crystal  symmetry  system  functional  remark  result  experiment
Pb3CdS2Se2  R-3m  -  TPSS  -  conduction-band effective mass 0.23 m₀  -
Bi3SbS4F4  Pm  -  DFT-LDA  doubtful: the cell and its end members may not have kept one structure  formation energy referenced to the Pnma phases of BiSF and SbSF 1.653 meV atom⁻¹  -
CaZn2PI3  Pm  -  GGA-PBEsol  -  average volume per atom 32 Å^3/atom  -
TiV2Ru intermetallic  Immm  -  HSE06 hybrid DFT  -  electronic density of states near the Fermi level (within about 0.2 eV) 0.428 states/eV per atom; average Fermi velocity 5.909 10⁵ m/s  -
L12 PdCu3  Pm-3m  at 4.5 gigapascals  GGA-PBEsol  -  electronic density of states near the Fermi level (within about 0.2 eV) 0.380 states/eV per atom; average Fermi velocity 6.970 10⁵ m/s  -
TaMo8 intermetallic  I4/mmm  +0.75% [001]/[100] shear strain  r2SCAN meta-GGA  -  mean NN distance 2.711 Å; shortest Mo–neighbor distance in the first coordination shell 2.686 Å; largest Mo–ligand distance in the first coordination shell 2.774 Å  -
K2NaLiZn2Se4  C222  -  DFT-LDA  -  formation energy from the elements -1.0 eV/atom  -
ordered FrAuSe0.75S0.25  Imm2  -  r2SCAN meta-GGA  without LO-TO splitting  ω_max(Γ) 324 cm^-1  -
MgZn2O3 (magnesium zinc oxide)  I-4m2  at 4 gigapascals  HSE06 hybrid DFT  -  calculated E_gap 3.1 eV  MgZn2O3 (alloy, P63mc): band gap = 3.99 eV (film, optical transmission)
Ba3SiS4O  R3m  -  GGA-PBEsol  -  lowest zone-center optical phonon frequency (negative if imaginary) 28.05 cm^-1; mean high-frequency relative permittivity 4.716; static refractive index n(0) averaged over directions 2.172; extraordinary minus ordinary refractive index -0.162  -
MnFe3 intermetallic  P63/mmc  -  DFT-LDA  -  electronic density of states near the Fermi level (within about 0.2 eV) 1.638 states/eV per atom; spin polarization near the Fermi level -34.13 %; maximum local spin moment 3.253 μB  -
SrLaCuIn intermetallic  F-43m  using the SrLaAuIn cell parameters  HSE12s  -  calculated E_gap 0.0 eV  -
Ni2In-type barium fluoride  -  -  GGA-PBEsol  -  lowest zone-center optical phonon frequency (negative if imaginary) -57.21 cm^-1  -
ZrMoSe3Te  P3m1  at 2 gigapascals  HSE06 hybrid DFT  -  calculated E_gap 0.0 eV  -
CsSrBiBr6 (cesium strontium bismuth bromide)  P312  -  HSE06 hybrid DFT  -  average volume per atom 46 Å^3/atom  -
Ag2AlBSe4  I-4  -  r²SCAN-L  -  direction-averaged hole mass m_h (harmonic mean) 0.818 m₀  -